compound  symmetry  case  theory  remark  result  lab value
Hf2TaTiO8  Pm, monoclinic  -  GGA-PBEsol  -  theoretical density 9.113 g/cm^3; mean nearest-neighbor separation 2.022 Å; unit cell dimension a 5.298 Å; cell length b 3.345 Å; unit-cell edge length c 7.604 Å; lattice parameter β (conventional cell) 105.2 deg  -
PtNi3Si4  R3, rhombohedral  -1.5% biaxial strain in the (0001) plane  GGA-PBEsol  -  atomic volume 12.0 Å³/atom  -
VMoN2  P-3m1, trigonal  -1.2% biaxial strain in the (0001) plane  GGA-PBEsol  -  atomic volume 9.0 Å³/atom  -
Mo3NbN4  Pm-3m  -  SevenNet-l3i5 (machine-learned potential)  -  atomic volume 10.5 Å³/atom  -
GaAl2N3  Cmc21  -  GGA-PBEsol  -  calculated band gap E_g 3.37 eV  GaAl2N3 (alloy, P63mc): band gap 4.87 eV (film, optical transmittance and reflectance)
HfMoN2  P-6m2, hexagonal  -  vdW-DF-cx  -  elastic Debye temperature θ_D 508.9 K  -
Ta5MoN6  P-6m2, hexagonal  +1.2% biaxial strain in the (0001) plane  vdW-DF-C09  -  atomic volume 10.8 Å³/atom  -
iron monosilicide  F-43m, cubic  -  LDA  doubtful  ΔE relative to P213 1377 meV per atom  -